Task: estimate the PBE+D3(BJ) result for TaW2ReSe8 (space group Pmm2) (-0.8% uniaxial strain along [001]).
Answer: net magnetic moment μ 0.02 μB per atom

Q: What does r²SCAN give for CrCTe (space group Pmn2_1, orthorhombic)?
A: The net magnetic moment μ is 0.75 μB per atom.

Task: estimate the rev-vdW-DF2 result for H2NiO2 (space group P3m1, trigonal) (remark: not the ground state).
Answer: net magnetic moment μ 0.40 μB per atom

Task: estimate the GGA-PBE result for Hf2MnGa2Si (space group Pbcm, orthorhombic).
Answer: net magnetic moment μ 0.00 μB per atom

Q: What does GGA-PBE give for cubic perovskite strontium ferrate(IV)?
A: The net magnetic moment μ is 0.69 μB per atom.
As measured, it has a saturation moment per atom of 0.7 μB (in a saturating field, 4 K, pulsed-field magnetization along [111]).

Task: estimate the GGA-PBEsol result for Fe2Co3Pt (space group Cmmm, orthorhombic) (biaxial ε∥ = +1.6%, (100) plane).
Answer: net magnetic moment μ 1.82 μB per atom

Task: estimate the GGA-PBEsol result for CoIrRu2CuAl5 (space group Pm, monoclinic).
Answer: net magnetic moment μ 0.02 μB per atom

Q: What does DFT-LDA give for double perovskite Ba2NiMoO6 (under an applied pressure of 4 GPa)?
A: The net magnetic moment μ is 0.19 μB per atom.

Task: estimate the LDA (VWN) result for FeCo2Pt (space group Pmm2, orthorhombic) (+1.6% strain applied along the [010] axis).
Answer: net magnetic moment μ 1.54 μB per atom

Task: estimate the PBE+U result for Gd2LaNi9 (space group R-3m).
Answer: net magnetic moment μ 1.11 μB per atom

Task: estimate the TPSS result for NiFe (space group Pm-3m, cubic).
Answer: net magnetic moment μ 1.76 μB per atom
As measured, NiFe (alloy, Fm-3m) has a saturation moment per atom of 1.64 μB (magnetic induction).

Q: What does GGA-PBE give for CoNi3W8 (space group Pm-3m, cubic)?
A: The net magnetic moment μ is 0.20 μB per atom.